Simulation summary

crystal  space group  system  lab value  functional  remark  CBM depth below vacuum [eV]
WS2  P6_3/mmc, No. 194  freestanding sheet, layer number N = 1  WS2 (R3m): electron affinity = 3.62 eV (film, 1 layer, inverse photoemission with UPS)  GGA-PBEsol  -  3.77
rock-salt BaSe  Fm-3m  (001) surface, 9.9 Å film  BaSe (cubic, Fm-3m): electron affinity = 0.95 eV (298 K)  PBE+rVV10L  -  2.40
LiPO2H2  C2/m, No. 12  freestanding sheet, 2 layers thick  -  LDA  -  1.29
GaInAl4Te2Se4  -  freestanding sheet  -  HSE06@PBE  doubtful  3.49
Ga2NP(11-20) slab  P3m1, No. 156  d_slab = 3.5 Å  -  r²SCAN  -  3.06
rhombohedral GeSe(11-20) slab  R3m, No. 160  d_slab = 9.8 Å  GeSe (Pnma): electron affinity = 4.27 eV (ionisation energy less the band gap)  GGA-PBEsol  -  4.25
Sb4Ga2Se6Te3  Cm, No. 8  freestanding sheet, 2 layers thick  -  PBE+D3  doubtful  4.12
ordered Si0.5Sn0.5(100) slab  Ama2, No. 40  hydrogen-terminated film, 6.3 Å thick  -  WC  -  3.31